Simulation summary

GaAlZnO<sub>4</sub> (space group Imma) by PBEsol => average high-frequency dielectric constant 3.853, polarization-averaged long-wavelength refractive index 1.963
ordered Cs<sub>0.5</sub>K<sub>0.5</sub>AuF<sub>4</sub> (space group Imm2), with the lattice vectors of CsRbAu<sub>2</sub>F<sub>8</sub> by r2SCAN => average high-frequency dielectric constant 2.424, polarization-averaged long-wavelength refractive index 1.557
Al6P5As (space group P-4m2) by SOGGA11 (remark: doubtful) => average high-frequency dielectric constant 8.911, polarization-averaged long-wavelength refractive index 2.985
Cd<sub>2</sub>CaSb<sub>2</sub> (space group P-3m1) by r2SCAN (remark: doubtful) => average high-frequency dielectric constant 13.45, average lattice thermal conductivity at 300 K 2.039 W/(m·K), lattice thermal conductivity κ<sub>⊥</sub> (normal to c) at 300 K 2.192 W/(m·K), lattice thermal conductivity parallel to c (300 K) 1.733 W/(m·K), κ<sub>l</sub>,avg (300 K, no isotope scattering) 2.048 W/(m·K), polarization-averaged long-wavelength refractive index 3.668 [measured: thermal conductivity 1.06 W/(m K) (295 K, less the electrons' part, measured total less a negligible Wiedemann-Franz part)]
GaAgFr<sub>2</sub>F<sub>6</sub> (space group Fm-3m) by EV93 => average high-frequency dielectric constant 2.607, polarization-averaged long-wavelength refractive index 1.615, birefringence Δn (n<sub>e</sub> − n<sub>o</sub>) 0.000
Ga<sub>4</sub>CO<sub>4</sub> (space group I-4), +1.5% [110] uniaxial strain by r2SCAN+D3(BJ) => average high-frequency dielectric constant 4.095, polarization-averaged long-wavelength refractive index 2.024
Li<sub>3</sub>Fr<sub>2</sub>I<sub>4</sub>Br (space group C2/m) by PBEsol => average high-frequency dielectric constant 3.449, polarization-averaged long-wavelength refractive index 1.857
MgGeZn<sub>2</sub>SO<sub>3</sub> (space group Pmm2) by PBEsol => average high-frequency dielectric constant 4.500, polarization-averaged long-wavelength refractive index 2.121
zinc telluride (ZnTe), uniaxial ε_[111] = +1.6%, ε<sub>⊥</sub> = 0 by PBEsol (remark: doubtful) => average high-frequency dielectric constant 9.194, polarization-averaged long-wavelength refractive index 3.032 [measured: unstrained ZnTe (F-43m): electronic permittivity 7.28 (300 K); unstrained ZnTe (cubic, point group -43m, F-43m): refractive index 2.93 (single crystal, at 690 nm)]
Tl<sub>2</sub>HSBr (space group P2<sub>1</sub>/m) by r2SCAN => average high-frequency dielectric constant 5.632, polarization-averaged long-wavelength refractive index 2.373
Rb<sub>2</sub>CsAs (space group Fm-3m) by PBEsol (remark: doubtful) => average high-frequency dielectric constant 7.985, polarization-averaged long-wavelength refractive index 2.826
ordered In<sub>0.25</sub>Al<sub>0.75</sub>P<sub>0.5</sub>As<sub>0.5</sub> (space group R3m), external pressure of 4 GPa by r2SCAN+D3(BJ) => average high-frequency dielectric constant 8.141, polarization-averaged long-wavelength refractive index 2.853, birefringence Δn (n<sub>e</sub> − n<sub>o</sub>) 0.028
Ga<sub>2</sub>CuLiSe<sub>4</sub> (space group I-4), +0.75% [110] uniaxial strain by PBEsol (remark: doubtful) => average high-frequency dielectric constant 8.436, polarization-averaged long-wavelength refractive index 2.904
Cu2ZnSiS4 (space group Pmn21), at 2.5 GPa by r2SCAN+D3(BJ)-ATM => average high-frequency dielectric constant 6.737, polarization-averaged long-wavelength refractive index 2.595
KNaTl2O2 (space group Cm) by EV93 => average high-frequency dielectric constant 4.963, polarization-averaged long-wavelength refractive index 2.228
Sn<sub>3</sub>CdZnO<sub>8</sub> (space group Cm) by r2SCAN+D3(BJ) => average high-frequency dielectric constant 3.940, polarization-averaged long-wavelength refractive index 1.985